Calculated properties

According to DFT-PBE, CdBeSeTe in P3m1 has a volume of 26.1 Å³/atom. According to MACE-MPA-0 (machine-learned potential), cubic magnesium phosphide has a volume of 21.6 Å³/atom. In experiments on it, the volume is 21.65 Å³/atom (diffraction). According to SevenNet-0 (machine-learned potential), MgY₂Ge₂ in P4/mbm, #127 (biaxial ε∥ = -1.5%, (100) plane) has a volume of 22.4 Å³/atom. According to AM05, hcp palladium in P6₃/mmc, #194 (under 4.5 GPa pressure) has a volume of 14.2 Å³/atom. In experiments on Pd (Fm-3m) at ambient pressure, the volume is 14.75 Å³/atom (diffraction). According to r2SCAN+D3(BJ)-ATM, MgZnO₂ in R3m, #160 (biaxial ε∥ = -1.2%, (0001) plane) has a volume of 11.5 Å³/atom. At the DFT-PBEsol level, Ba₂TiSnO₆ in P4mm, #99 (+1.5% uniaxial strain parallel to [110]) shows a volume of 13.6 Å³/atom. According to PET-OMat-S (machine-learned potential), BaSrZr2O6 in Imm2 has a volume of 14.7 Å³/atom. According to SevenNet-l3i5 (machine-learned potential), RuCo₇ in Amm2, #38 (-1% uniaxial strain parallel to [010]) has a volume of 11.3 Å³/atom. According to DFT (LDA), LN (LiNbO₃) in Pm3̄m, #221 has a volume of 12.0 Å³/atom. In the lab, LiNbO3 (R3c) shows a volume of 10.62 Å³/atom (diffraction). At the PBE+D3(BJ) level, AlBNAs in P6̄m2, #187 shows a volume of 14.9 Å³/atom. At the DFT-PBEsol level, bismuth tantalate (BiTaO₄) in I4₁/amd, #141 shows a volume of 15.7 Å³/atom. In the lab, BiTaO4 (Pnna) shows a volume of 13.72 Å³/atom (diffraction). At the DFT (LDA) level, CdHg₂Zn₃O₆ in Cm, #8 (biaxial ε∥ = +3%, (100) plane) shows a volume of 14.0 Å³/atom.